Computed values

Mg3Y2P4 (P-43m)
functional: MACE-MPA-0 (machine-learned potential)
volume: 26.4 Å³ per atom

K2NiAs2 (Cmcm), +2.4% biaxial strain in the (100) plane
functional: PET-OMat-S+D3(BJ) (machine-learned potential)
volume: 25.9 Å³ per atom
experiment: unstrained K2NiAs2 (Cmcm): volume 26.32 Å³/atom (diffraction)

Ag, under 6 GPa pressure
functional: PBE
volume: 16.8 Å³ per atom
experiment: Ag (Fm-3m) at ambient pressure: volume 17.06 Å³/atom (diffraction)

FeCo2 (C2/m), +1.5% biaxial strain in the (001) plane
functional: SevenNet-0 (machine-learned potential)
volume: 10.8 Å³ per atom